Calculated properties

Crystal, Symmetry, Theory, Remark, Result, experiment
Na3VNF5, P-1, r²SCAN+U, -, maximum local moment m_max 1.72 μ_B; spontaneous magnetization 0.00 T; energy change from FM to the most stable non-FM ordering -238 meV per magnetic atom, -
Co(VO)2(PO4)2·4H2O, I4/m, r²SCAN+U, the magnetic order is undecided, maximum local moment m_max 2.62 μ_B; spontaneous magnetization 0.00 T; energy change from FM to the most stable non-FM ordering 0.0 meV per magnetic atom, -
potassium silver fluoride K2Ag2F9, C2/m, r2SCAN, -, maximum local moment m_max 0.38 μ_B; spontaneous magnetization 0.00 T; energy change from FM to the most stable non-FM ordering -1 meV per magnetic atom, -
Cs2AgGdCl6, Fm-3m, r2SCAN, -, maximum local moment m_max 6.94 μ_B; spontaneous magnetization 0.26 T; energy change from FM to the most stable non-FM ordering 0.0 meV per magnetic atom, -
manganese hafnium nitride MnHfN2, P3m1, r2SCAN, -, maximum local moment m_max 3.62 μ_B; spontaneous magnetization 0.00 T; energy change from FM to the most stable non-FM ordering -333 meV per magnetic atom, -
GdBO3, P21/m, r²SCAN+rVV10, the magnetic order is undecided, maximum local moment m_max 6.86 μ_B; spontaneous magnetization 0.00 T; energy change from FM to the most stable non-FM ordering 0.0 meV per magnetic atom, "GdBO3 (C2/c): saturation moment per atom 1.32 μB (powder, 2 K, magnetisation saturated in 9 T)"
BaO6, C2/c, r2SCAN, -, maximum local moment m_max 0.47 μ_B; spontaneous magnetization 0.41 T, -
Co3OF5, P21/m, r2SCAN, -, maximum local moment m_max 2.71 μ_B; spontaneous magnetization 0.00 T; energy change from FM to the most stable non-FM ordering -31 meV per magnetic atom, -
strontium cobalt oxide Sr2Co2O5, Pmmm, r2SCAN, -, maximum local moment m_max 2.56 μ_B; spontaneous magnetization 0.00 T, "SrCoO2.5 (Ima2): ordered moment 3.12 μB (for Co, give or take 0.13, the larger of two, on the octahedral site, at 10 K, by neutron diffraction, on a powder)"
Be4Eu3Si2As2, P-3m1, r²SCAN+rVV10, the magnetic order is undecided, maximum local moment m_max 6.74 μ_B; spontaneous magnetization 1.18 T; magnitude of the spin polarization at the Fermi level 95 %; energy change from FM to the most stable non-FM ordering 3 meV per magnetic atom, -
EuSi(PO4)2, R-3, r2SCAN, the magnetic order is undecided, maximum local moment m_max 6.87 μ_B; spontaneous magnetization 0.61 T; energy change from FM to the most stable non-FM ordering 0.0 meV per magnetic atom, -
cubic double perovskite MoMnSr2O6, -, r²SCAN+U, -, maximum local moment m_max 4.11 μ_B; spontaneous magnetization 0.00 T; energy change from FM to the most stable non-FM ordering -19 meV per magnetic atom, "MoMnSr2O6 (P21/c): ordered moment 4.17 μB (for Mn, 1.8 K, neutron powder diffraction)"
scandium iron arsenide Sc2Fe3As, P63/mmc, r2SCAN, the magnetic order is undecided, maximum local moment m_max 2.44 μ_B; spontaneous magnetization 0.00 T; magnitude of the spin polarization at the Fermi level 0.0 %; energy change from FM to the most stable non-FM ordering -3 meV per magnetic atom, -
cobalt nitride Co4N, P-3m1, r2SCAN, -, maximum local moment m_max 1.99 μ_B; spontaneous magnetization 0.00 T; magnitude of the spin polarization at the Fermi level 0.0 %; energy change from FM to the most stable non-FM ordering -29 meV per magnetic atom, "Co4N (Pm-3m): ordered moment 1.75 μB (film, for Co, 17 K, polarised neutron reflectivity at 0.5 T)"
yttrium cobalt silicide YCoSi, P4/nmm, r2SCAN, -, maximum local moment m_max 0.09 μ_B; magnitude of the spin polarization at the Fermi level 22 %, -
MgFeO2, C2/m, r²SCAN+U, -, maximum local moment m_max 3.40 μ_B; spontaneous magnetization 0.00 T; energy change from FM to the most stable non-FM ordering -16.8 meV per magnetic atom, -